## orthorhombic SSn in #62, (110) slab, 7.6 Å thick film
PBE0@PBE results
calculated minimum vertical band gap: 2.286 eV
measured: bulk SSn (alpha-SSn, orthorhombic Pnma): smallest direct gap = 1.3 eV (single crystal, 300 K, spectroscopic ellipsometry)

## AlAs3GaIn in #44, As-site Se (Se_As) (next to 2 Al and 2 In), 6.67% Se substitution
r2SCAN results
lattice parameter a: 4.123 Å
lattice parameter b: 4.124 Å
lattice constant c: 17.57 Å
average distance from the dopant site to its 4 nearest neighbors: 2.646 Å
ΔV_atom/V_atom: 1.212 %

## BiO3Ru in #161, Bi-site Hf (Hf_Bi), sublattice concentration 1/6
RPBE results
remark: doubtful: it includes the strain energy of another functional's geometry
energy of substitution: -5.38 eV

## Al2InO6Sc in #8
r2SCAN results
remark: doubtful
m_h* (harmonic average over directions): 1.845 m_e

## LiMgSn in #216, (110) slab, 4.5 Å thick film
PBEsol results
surface energy σ: 0.55 J m⁻²

## antifluorite Rb2Se, (111) slab, 13.8 Å thick film
r2SCAN+rVV10 results
remark: doubtful: it includes the strain energy of another functional's geometry
surface energy σ: 0.21 J m⁻²

## Bi2GeTe4, neutral missing Bi atom (v_Bi) (site 1 of 2) in a sheet, +1% in-plane biaxial strain, 28-atom supercell, referenced to the pure elements
PBEsol results
formation enthalpy: 1.53 eV

## N-melilite La2N4O3Si3, Si-site B (B_Si) (next to 4 N), 16.7% B substitution
PBEsol results
calculated maximum bandgap in the neighbourhood of the Fermi energy: 2.461 eV
calculated electronic gap between occupied and empty levels: 0.000 eV

## CuGe2Ir in #58
rSCAN results
remark: doubtful: it includes the strain energy of another functional's geometry
ΔH_f: -0.14 eV per atom

## Pb3S2Se3Sn2 in #166
HSEsol results
calculated minimum vertical band gap: 0.397 eV

## FeNiB2 in Pmn21, (010) surface, 20.8 Å film
PBEsol results
remark: doubtful
WF: 4.54 eV

## CsCl-type RuTi, (110) slab, 10.9 Å thick film
r2SCAN results
density of states N(E) averaged over approximately E_F ± 0.2 eV: 0.626 states/eV per atom

## BCoFe in #46, B-site C (C_B), 12.5% C substitution
PBEsol results
lattice parameter a: 4.184 Å
lattice parameter b: 4.949 Å
lattice constant c: 4.938 Å
average distance from the dopant site to its 10 nearest neighbors: 2.114 Å
ΔV_atom/V_atom: -0.283 %

## CoGePdSi in #4, (001) slab, 4.7 Å thick film
PBEsol results
WF: 4.72 eV

## AlCuTe2 in #156
PBE results
remark: doubtful
bulk modulus B: 44 GPa

## wurtzite GaP in P63mc, Cd substituting for Ga, under -0.75% of biaxial strain in the (0001) plane, 1 in 18
r2SCAN+D4 results
remark: doubtful: it includes the strain energy of another functional's geometry
energy of substitution: 1.73 eV